Within DFT (LDA), Hg3ZnTe4 [P-4m2] is found to have a cell parameter a of 4.458 Å and a c of 12.68 Å.
rocksalt ZrN was studied in DFT-PBEsol, where its cell parameter a equals 4.552 Å. Experimentally, it has a = 4.577 Å (fcc).
Within DFT-PBEsol, N incorporated on the O sublattice in rutile HfO₂ (N doping level: 25%) is found to have a cell parameter a of 4.892 Å, a c of 3.232 Å, an avg. dopant–NN distance (3 neighbors) of 2.162 Å and a per-atom volume change ΔV/V_0 of 3.236 %.
Within rVV10, P incorporated on the Se sublattice (site 2 of 4) in ordered W₀.₇₅Mo₀.₂₅Se₂ [P6̄m2] (1 out of 32) is found to have a cell parameter a of 3.356 Å, a c of 26.17 Å, an avg. dopant–NN distance (3 neighbors) of 2.432 Å and a per-atom volume change ΔV/V_0 of -0.471 %.
C49 TiSi2 [Cmcm] (under +1.5% of biaxial strain in the (010) plane) was studied in DFT-PBE, where its cell parameter a equals 3.600 Å, its unit-cell parameter b equals 13.43 Å and its c equals 3.632 Å. Measurements on TiSi2 (Cmcm) find a = 3.55, b = 13.49, c = 3.55 Å (film, X-ray diffraction, on the paper's own axes).
Within DFT-r2SCAN, α-Ga4GeO8 [C2/m] is found to have a cell parameter a of 12.24 Å, a unit-cell parameter b of 3.013 Å and a c of 9.421 Å. In experiments on Ga4GeO8 (C2/m), a = 12.169, b = 3.005, c = 9.414 Å (diffraction, on the paper's own axes).
Bi incorporated on the Cd sublattice in ordered Mg₀.₅Cd₀.₅Te [P4/mmm] (1 out of 8) was studied in DFT (LDA), where its cell parameter a equals 4.201 Å, its c equals 5.957 Å, its avg. dopant–NN distance (6 neighbors) equals 3.034 Å and its per-atom volume change ΔV/V_0 equals 1.665 %.
Within DFT-PBE, CsMnI₃ [P6₃/mmc] is found to have a cell parameter a of 8.379 Å and a c of 6.961 Å. Experimentally, it has a = 8.19, c = 6.958 Å (diffraction).